Simulation summary

With GGA-PBEsol, we obtain for a neutral I interstitial in NaI in Fm-3m (32-atom cell) a maximum change in position of a host atom of 1.443 Å. With GGA-PBE, we obtain for a (11-20)-oriented ordered Ga<sub>0.5</sub>Al<sub>0.5</sub>As<sub>0.75</sub>Sb<sub>0.25</sub> surface in R3m (4.2 Å film) a nearest-neighbor distance averaged over all atoms of 2.457 Å, an extent of the slab's atomic coordinates along the surface normal of 3.040 Å and a minimum interatomic distance of 2.419 Å. With GGA-PBEsol, we obtain for a (11-20)-oriented Ge<sub>2</sub>SbAuTe<sub>5</sub> surface in P3m1 (8.5 Å film) a surface energy of 0.37 J/m^2. Calculations on ordered In<sub>0.875</sub>Al<sub>0.125</sub>P<sub>0.25</sub>As<sub>0.75</sub> in Pm with GGA-PBE yield a calculated highest occupied to lowest unoccupied eigenvalue gap of 0.000 eV. With GGA-PBE, we obtain for a (100)-oriented Cr<sub>3</sub>GeN surface in P-42<sub>1</sub>m (5.3 Å film) (remark: doubtful) a workfunction of 4.21 eV. With PET-OMat-S (machine-learned potential), we obtain for ordered In<sub>0.5</sub>Al<sub>0.5</sub>P<sub>0.75</sub>As<sub>0.25</sub> in Cm a Γ-point frequency of the computational cell's topmost phonon branch of 417.1 1/cm. Calculations on RhCo in C2/m with GGA-PBEsol (remark: without LO-TO splitting) yield a highest phonon wavenumber at q = 0 (without LO–TO splitting) of 295 1/cm. With GGA-PBEsol, we obtain for S incorporated on the P sublattice (SP) in Al<sub>4</sub>N<sub>3</sub>P in P3m1 (1 in 4) an energy of substitution of -0.71 eV. Calculations on Pd in Fm-3m with GGA-PBEsol yield a G<sub>H</sub> of 51.29 GPa, a Hill-averaged Young's modulus of 142.0 GPa, a c<sub>11</sub> of 243.3 GPa, a c<sub>12</sub> of 186.1 GPa, a c<sub>44</sub> of 75.82 GPa and a ħω_p (directional average) of 7.461 eV. As measured, Pd (Fm-3m) has a shear modulus of 44 GPa (ultrasonic pulse-echo overlap), a Young's modulus of 123 GPa (polycrystal, 293 K), a C11 of 227.1 GPa (cubic, single crystal), a C12 of 176 GPa (cubic, single crystal), a C44 of 71.7 GPa (fcc, 298 K) and a plasma energy of 6.5 eV (crystalline, Drude fit). With MACE-MPA-0 (machine-learned potential), we obtain for Au incorporated on the Pd sublattice (AuPd) in MgCu2-type BaPd<sub>2</sub> (1 in 16) an energy of substitution of -0.23 eV. Calculations on a (100)-oriented NaZnAs surface in P4/nmm (6.2 Å film) with GGA-PBEsol yield an ionization potential of 3.72 eV. With PET-OMAD-S (machine-learned potential), we obtain for a neutral Sn-on-Ge antisite in GeSiCSn in P3m1 (36-atom cell, from the pure elements) an E<sub>form</sub> of 0.90 eV.